Y2ScAlO6 (space group P-6m2), +1% biaxial strain in the (0001) plane; DFT-LDA; calculated energy gap: 3.1 eV
CPd2TaV3 (space group No. 227); GGA-PBE; magnetic moment per atom: 0.0 μ_B/atom
omega-phase Ti; GGA-PBEsol; bulk elastic modulus: 120 GPa [observed: bulk modulus 107 GPa (equation of state from high pressure-temperature diffraction)]
Mo2NbTaW2 (space group No. 38), -2% uniaxial strain parallel to [010]; GGA-PBE; N(E) within ~0.2 eV of EF: 0.475 states/eV per atom